Within MS2, half-Heusler ZrNiSn (F-43m) (remark: without LO-TO splitting) is found to have a highest-frequency Γ mode without LO–TO splitting of 236 cm-1. tetragonal K<sub>2</sub>Na<sub>3</sub>Br<sub>5</sub> (I4/mmm, tetragonal) was studied in PET-MAD-S 1.6 (machine-learned potential) (remark: without LO-TO splitting), where its highest-frequency Γ mode without LO–TO splitting equals 198 cm-1. rhombohedral InGaSe<sub>2</sub> (R3m, rhombohedral) (-2.4% (0001) biaxial strain) was studied in PBE+D3(BJ) (remark: without LO-TO splitting), where its highest-frequency Γ mode without LO–TO splitting equals 273 cm-1. Within GGA-PBEsol, rhombohedral LaAgO<sub>2</sub> (R-3m, rhombohedral) (remark: without LO-TO splitting) is found to have a highest-frequency Γ mode without LO–TO splitting of 578 cm-1. Within GGA-PBE, hexagonal LiGaO<sub>2</sub> (P6<sub>3</sub>/mmc, hexagonal) (remark: without LO-TO splitting) is found to have a highest-frequency Γ mode without LO–TO splitting of 925 cm-1. double perovskite Ba<sub>2</sub>YTaO<sub>6</sub> (Fm-3m, cubic) was studied in GGA-PBEsol (remark: without LO-TO splitting), where its highest-frequency Γ mode without LO–TO splitting equals 825 cm-1. Within PBE+D3(BJ), InGa3SeS3 (P3m1) (remark: without LO-TO splitting) is found to have a highest-frequency Γ mode without LO–TO splitting of 337 cm-1. WC-type TaAs (-3% (0001) biaxial strain) was studied in PET-MAD-S 1.6 (machine-learned potential) (remark: without LO-TO splitting), where its highest-frequency Γ mode without LO–TO splitting equals 264 cm-1. Experiment gives unstrained TaAs (non-centrosymmetric body-centred tetragonal, I41md) a highest zone-centre phonon of 260.9 cm⁻¹ (single crystal, 300 K, polarized Raman scattering).